Benchmark for CoCN2 (P63/mmc)

### Volume
| source | value | notes |
|---|---|---|
| r²SCAN+rVV10 | 10.03 Å³/atom | calculated |
| DFT-r2SCAN | 10.17 Å³/atom | calculated |
| r²SCAN+U | 10.49 Å³/atom | calculated |
| experiment | 10.49 Å³/atom | 293 K, diffraction |

### Highest zone-center phonon (calculated without LO-TO splitting)
| source | value | notes |
|---|---|---|
| DFT-r2SCAN | 2178 cm⁻¹ | calculated |
| experiment | 2090 cm⁻¹ | powder, infrared absorption in KBr |